DFT results

We ran PET-OMat-S (machine-learned potential) on ordered Ta₀.₅Nb₀.₅Mo (Imm2) (remark: without LO-TO splitting) and found that its highest Γ-point phonon frequency is 244 1/cm.
We ran PBE+D3(BJ) on TaWS₄ (Cm) (+3.6% uniaxial strain along [100]) and found that its energy relative to the unstrained structure is 3.289 meV atom⁻¹ and its axial stress under uniaxial loading (tensile positive) is 1.639 GPa.
When MgCuO2 (P-6m2) (+1% biaxial strain in the (0001) plane) is calculated with r2SCAN meta-GGA, the a-axis length is 3.540 Å, the c is 4.042 Å, the ρ is 4.536 g cm⁻³ and the (0001) out-of-plane strain is -0.671 %.
When MoO3-II (P21/m) is calculated with PET-OMAD-S (machine-learned potential) (remark: doubtful: it includes the strain energy of another functional's geometry), the energy difference ΔE with respect to the P21/c phase is 42.86 meV atom⁻¹.
We ran SevenNet-l3i5 (machine-learned potential) on CuIn2Al3O8 (Cm) (remark: without LO-TO splitting) and found that its highest Γ-point phonon frequency is 686 1/cm.
When Hf3ZrSi4S4 (I4mm) (+1.6% biaxial strain in the (100) plane, other dimensions held) is calculated with DFT (PBE), the average in-plane stress (σxx + σyy)/2 (tensile > 0) is 4.368 GPa.
We ran DFT-LDA on CoAgCu₂ (Pmm2) (-0.8% uniaxial strain along [001]) and found that its magnetic moment per atom is 0.35 μB/atom.
We ran rigid-ion Morse (force field) on Mg₄Zn₃O₇ (R3̄m) and found that its Hill shear modulus is 105.8 GPa, its VRH Young's modulus is 264.8 GPa, its C11 is 321.6 GPa, its C12 is 108.1 GPa, its C13 is 102.2 GPa and its C33 is 327.8 GPa.
In the lab, ZnPtF6 (R-3) shows a volume of 12.37 Å³/atom (diffraction). When ZnPtF6 (R-3) is calculated with DFT (PBE), the volume is 13.3 Å³/atom.
When AlP (cubic, F-43m) at ambient pressure is measured, the electronic permittivity is 7.6. We ran PBE+D3 on 2H-AlP (at 0.5 GPa) and found that its lowest zone-centre optic mode frequency (negative when imaginary) is 100.7 1/cm and its average electronic part of the relative permittivity is 8.153.
When CaFeF₄ (I4/mcm) (-2.4% biaxial strain in the (001) plane) is calculated with DFT (PBEsol), the (001) out-of-plane strain is 1.456 %.
We ran r2SCAN meta-GGA on ThZn₄C₄ (I4/m) and found that its density of electronic states g(E) within roughly 0.2 eV on either side of the Fermi level is 0.743 states/eV per atom.
When ordered GeS₀.₅Se₀.₅ (Pmn2₁) is calculated with r2SCAN+rVV10, the ΔE vs. Pm order is 0.920 meV atom⁻¹.
When ordered Mg₀.₅Zn₀.₅O (P3m1) is calculated with PET-OMat-S (machine-learned potential) (remark: without LO-TO splitting), the highest Γ-point phonon frequency is 516 1/cm.
We ran r2SCAN meta-GGA on ordered PbGe₀.₅Sn₀.₅ (P4̄m2) and found that its ΔHf is 0.19 eV per atom.
When SbNa3 (hexagonal, Na3As type, P63/mmc) is measured, the band gap is 1.1 eV (n-type). When cubic SbNa₃ is calculated with r2SCAN meta-GGA, the computed energy gap is 1.18 eV.
When Fe2STe (P-6m2) is calculated with SevenNet-l3i5 (machine-learned potential) (remark: doubtful: it relaxed to a cell whose proportions differ from the given one's by over 8%), the ΔHf is 0.00 eV per atom.
When 2H-WS₂ (-2.25% uniaxial strain along [11-20]) is calculated with LDA (VWN) (remark: doubtful), the CBM effective mass is 0.50 m₀.
When ordered InP₀.₅As₀.₅ (P4̄m2) is calculated with GFN1-xTB (tight binding) (remark: without LO-TO splitting), the highest Γ-point phonon frequency is 327 1/cm.
We ran GW (G0W0@PBE) on Ga₂AlAs₂Sb (I4̄m2) and found that its computed minimum direct energy gap is 0.849 eV.
We ran GW (G0W0@PBE) on Ga₄Te₂SeS (P3m1) (+2.4% biaxial strain in the (0001) plane, other dimensions held) (remark: doubtful: the step to a band edge, which was taken from another method's bands, may not hold here) and found that its computed energy gap is 0.00 eV.
When Fe5Si3 (P63/mcm) is measured, the saturation moment per atom is 0.606 μB (D8_8 (Mn5Si3 type), 0 K). We ran r2SCAN+rVV10 on Fe5Si3 (P63/mcm) and found that its magnetic moment per atom is 1.16 μB/atom.
When ordered W₀.₅Mo₀.₅Se₂ (P6̄m2) is calculated with GFN1-xTB (tight binding) (remark: doubtful: it relaxed to a cell whose proportions differ from the given one's by over 8%), the hole conductivity effective mass (directional harmonic mean) is 0.674 m₀.
When TiSiC2 (R3m) (-1% uniaxial strain along [0001]) is calculated with PET-OMat-S (machine-learned potential), the lowest zone-centre optic mode frequency (negative when imaginary) is 152.6 1/cm.
When ordered WSe₁.₇₅Te₀.₂₅ (Cm) is calculated with PBE+D3(BJ), the volume is 20.4 Å³/atom.
We ran MACE-MPA-0 (machine-learned potential) on Eu₃La₃Ga₂O₁₀ (Fmm2) and found that its volume is 14.3 Å³/atom.
We ran PBE+D3(BJ) on Mo₄S₃Se₃Te₂ (P3m1) (+2.4% biaxial strain in the (0001) plane) and found that its energy relative to the unstrained structure is 14.63 meV atom⁻¹ and its average in-plane stress (σxx + σyy)/2 (tensile > 0) is 4.939 GPa.
We ran r2SCAN meta-GGA on SrCaMn2O6 (P4/mmm) (remark: not the ground state) and found that its computed energy gap is 0.00 eV.
We ran DFT (PBEsol) on K₂SeBr₆ (Fm3̄m) (remark: doubtful) and found that its hole conductivity effective mass (directional harmonic mean) is 0.959 m₀.
When MgMnGe (P4/nmm) (-1.5% uniaxial strain along [001]) is calculated with WC, the magnetic moment per atom is 0.67 μB/atom.
We ran r2SCAN+D3(BJ) on RuBr₃ (P6₃/mcm) (-1.2% biaxial strain in the (0001) plane) and found that its (0001) out-of-plane strain is 0.255 %.
We ran DFT-LDA on CdHgZnS₃ (Imm2) and found that its hole conductivity effective mass (directional harmonic mean) is 0.188 m₀.